In experiments on unstrained TiSi2 (Fddd), the volume is 14.14 Å³/atom (diffraction). With PBEsol, we obtain for C54-titanium disilicide (+1.2% biaxial strain in the (001) plane) an atomic volume of 14.1 Å^3/atom.